Calculated properties

Task: estimate the r2SCAN0 result for CaMg3H8 in Immm (at 3 GPa).
Answer: calculated smallest direct gap 5.579 eV

Q: What does GGA-PBE give for θ-Al2O3 in C2/m (-2% uniaxial strain along [001])?
A: The calculated smallest direct gap is 4.662 eV.
In the lab, unstrained Al2O3 (α (corundum), R-3c) shows a band gap of 9.0 eV (approximate value).

Task: estimate the GW (G0W0@LDA) result for antifluorite Rb2S (-1% biaxial strain parallel to (001)).
Answer: calculated smallest direct gap 3.903 eV

Task: estimate the GW (G0W0@PBE) result for antifluorite Li2Se.
Answer: calculated smallest direct gap 5.152 eV

Task: estimate the GGA-PBEsol result for Pb7SSe3Te3 in Cm (+1.5% shear, axes [100] and [010]) (remark: doubtful: the cell's symmetry or starting geometry may have kept it from a lower structure).
Answer: calculated smallest direct gap 0.278 eV

Task: estimate the GW (G0W0@PBE) result for B3N2P in Imm2.
Answer: calculated smallest direct gap 1.766 eV

Task: estimate the GGA-PBEsol result for Ga5AlP2As4 in R3.
Answer: calculated smallest direct gap 0.820 eV

Q: What does HSE give for 1T-HfS2 in P-3m1 (+1% biaxial strain in the (0001) plane, other dimensions held)?
A: The calculated smallest direct gap is 2.695 eV.

Q: What does GGA-PBE give for NaBiS2 in Fdd2?
A: The calculated smallest direct gap is 1.028 eV.
Experiment gives NaBiS2 (alloy, Fm-3m) a band gap of 1.4 eV (nanostructure, optical absorption).

Task: estimate the HSE06@PBE result for thortveitite-type Ca2As2O7 in C2/m.
Answer: calculated smallest direct gap 5.418 eV

Q: What does HSE give for Cu2HgSiSe4 in I-4?
A: The calculated smallest direct gap is 1.067 eV.

Q: What does GGA-PBE give for B1 CaSe?
A: The calculated smallest direct gap is 2.992 eV.
Experimentally, it has a smallest direct gap of 4.9 eV (NaCl type, single crystal, 2 K, direct gap at X point).

Task: estimate the MS2 result for Zn6SeSTe4 in C222.
Answer: calculated smallest direct gap 1.323 eV

Q: What does LDA give for Ca2NH in P-3m1 (constrained to the Ca2NF lattice)?
A: The calculated smallest direct gap is 1.852 eV.

Task: estimate the HSE result for RuFeTe2Se2 in P2/m (+1% biaxial strain in the (100) plane) (remark: doubtful).
Answer: calculated smallest direct gap 0.998 eV

Q: What does rSCAN give for ordered Ge0.125Si0.875 in Pm (+2.4% [001] uniaxial strain, lateral dimensions fixed)?
A: The calculated smallest direct gap is 0.677 eV.

Q: What does GGA-PBE give for PbSiC2 in P3m1?
A: The calculated smallest direct gap is 0.381 eV.

Q: What does PBEsol+U give for Pb2SnTiO6 in Fm-3m?
A: The calculated smallest direct gap is 2.574 eV.

Task: estimate the PBEsol0 result for In2ScAlN4 in Cm (+2% uniaxial strain along [100]).
Answer: calculated smallest direct gap 3.044 eV

Task: estimate the PBE0@PBE result for Li2TaNbO6 in R-3 (+1.2% biaxial strain parallel to (0001)).
Answer: calculated smallest direct gap 5.440 eV

Q: What does HSE give for zinc-blende ZnS in F-43m (+2.4% uniaxial strain along [111], other dimensions held)?
A: The calculated smallest direct gap is 2.986 eV.
Measurements on unstrained ZnS (sphalerite, F-43m) find a band gap of 3.6 eV.

Q: What does GLLB-SC give for AlB2P3 in P3m1 (+1% [0001] uniaxial strain, lateral dimensions fixed)?
A: The calculated smallest direct gap is 1.888 eV.

Task: estimate the HSE06@PBE result for YGe2TaO6 in P4/mmm.
Answer: calculated smallest direct gap 2.458 eV

Task: estimate the GGA-PBE result for CdTe (uniaxial strain ∥ [111]: -1%).
Answer: calculated smallest direct gap 0.560 eV
When unstrained CdTe (F-43m) is measured, the band gap is 1.44 eV (298 K).